Computed values

MgAl2As2 (magnesium aluminum arsenide) in R-3m, rhombohedral
functional: r²SCAN
net magnetic moment: 0.0 μB/atom

ThBiSb (thorium bismuth antimonide) in Pnma, orthorhombic
functional: r2SCAN+rVV10
net magnetic moment: 0.0 μB/atom

Ru4AlSi3 (ruthenium aluminum silicide) in Im-3m, cubic, (211) surface plane
functional: r²SCAN
surface energy: 2.4 J/m2

Ca2HgSb2 (calcium mercury antimonide) in Cmc21, orthorhombic
functional: r2SCAN+rVV10
bulk modulus: 41 GPa

Zr5Te4 (zirconium telluride) in I4/m, tetragonal
functional: r2SCAN, for the best-conducting or the mean polarisation
remark: above a zero of ε1 at 1.25 eV that is too damped to count
energy of the lowest plasmon for the best-conducting or the mean polarisation: 17.90 eV

Ag3CuZn4Ge2Si2Te12 in P1, triclinic
functional: r²SCAN
bulk modulus: 28 GPa

Bi(IO3)(SeO3) in P21/c, monoclinic
functional: r2SCAN+rVV10
bulk modulus: 49 GPa

BaSr7Ga4Nb4O24 in P-4
functional: PBE0
net magnetic moment: 0.0 μB/atom

BaBi2O6 in P-31m
functional: PBEsol, with the gap widened to HSE06's
electronic permittivity with the gap widened to HSE06's: 3.8
static permittivity with the gap widened to HSE06's: 12.1

GdAu3O6 (gadolinium gold oxide) in P-1, triclinic
functional: r²SCAN
bulk modulus: 109 GPa

PbSn7O16 (lead tin oxide) in Cmmm, orthorhombic
functional: AMSET (on r2SCAN's bands)
mobility of electrons in the photodiode: 275.5 cm²/(V s)
mobility of holes in the photodiode: 12.1 cm²/(V s)

NH4In4I5 in P-4, tetragonal
functional: r²SCAN
calculated band gap: 1.9 eV

CaV2O6 in P-3, window: 120 400
functional: r²SCAN
scattering efficiency of the strongest Raman line between 120 and 400 cm⁻¹: 349.3 10⁻⁹ per cm and steradian
scattering efficiency of all the Raman lines between 120 and 400 cm⁻¹, longitudinal ones aside: 1427.9 10⁻⁹ per cm and steradian
share of the strongest Raman line between 120 and 400 cm⁻¹ in the spectrum's area: 14 %
highest vibration at Γ, without the longitudinal shift: 1021 cm⁻¹
measured: CaV2O6 (C2/m): highest zone-centre phonon 958 cm⁻¹ (powder, Raman spectroscopy)

AgCd7Ga27Al5N32 in P3m1, trigonal
functional: r²SCAN
formation energy: -0.7 eV/atom

stannic sulfide (SnS2) in Fd-3m, cubic, (111) surface plane
functional: r2SCAN+rVV10
surface energy: 0.5 J/m2

Sr2TiGeO6 in P4/mmm, tetragonal
functional: HSE
calculated least direct gap: 3.86 eV
calculated band gap with spin-orbit coupling: 3.35 eV

Ba2Zn5Ga3 intermetallic in Amm2, orthorhombic
functional: r²SCAN
net magnetic moment: 0.0 μB/atom

PrRe4B4 (praseodymium rhenium boride) in P42/n, tetragonal
functional: r²SCAN
formation energy: -0.4 eV/atom

ZnInAlAs2Se in Cm, monoclinic, temperature: 300, mass of: Al, mass: 69.7
functional: Boltzmann equation in r2SCAN, with Al's mass set to 69.7
mean lattice thermal conductivity at 300 K by the Boltzmann equation in r2SCAN, with one element's mass changed: 10.81 W/(m K)
lattice thermal conductivity in its best direction at 300 K by the Boltzmann equation in r2SCAN, with one element's mass changed: 11.70 W/(m K)
lattice thermal conductivity in its worst direction at 300 K by the Boltzmann equation in r2SCAN, with one element's mass changed: 9.32 W/(m K)
ratio of the best direction's lattice thermal conductivity to the worst's at 300 K by the Boltzmann equation in r2SCAN, with one element's mass changed: 1.26
mean lattice thermal conductivity with one isotope of each element at 300 K by the Boltzmann equation in r2SCAN, with one element's mass changed: 10.92 W/(m K)
mean width of the phonons, as a share of their frequency, at 300 K by the Boltzmann equation in r2SCAN, with one element's mass changed: 1.01 %

Cs3AuBr in Ama2
functional: r²SCAN
least plasma energy over polarisations: 0.30 eV
ratio of the second-greatest to the greatest of the three principal plasma energies: 0.98
share of sunlight that a flat surface absorbs: 84 %
transmittance of daylight through a film 10 nm thick: 95 %
plasmonic quality −ε1/ε2 at 633 nm: 0.00
reflectance at 633 nm: 2 %

Cs2AgNbTe4 (cesium silver niobium telluride) in C2, monoclinic
functional: r2SCAN+rVV10
density: 5.06 g/cm³
energy above competing phases: 6 meV/atom
cohesive energy: 3.50 eV/atom

In2TiSe5 in C2/m, (110) surface
functional: r²SCAN
surface energy: 0.2 J/m2

Co4N in Pm-3m
functional: r²SCAN
largest atomic moment: 2.15 μB
magnetisation: 1.58 T
size of the spin polarisation at Fermi level: 78 %
lead of parallel spins over the best other order: 120 meV per magnetic atom
measured: Co4N (Pm-3m): ordered moment 1.43 μB (film, for Co, 300 K, XMCD)

ScHfAu2 intermetallic in Fm-3m, cubic
functional: revTPSS
density: 13.50 g/cm³
states at Fermi level: 0.98 per eV per atom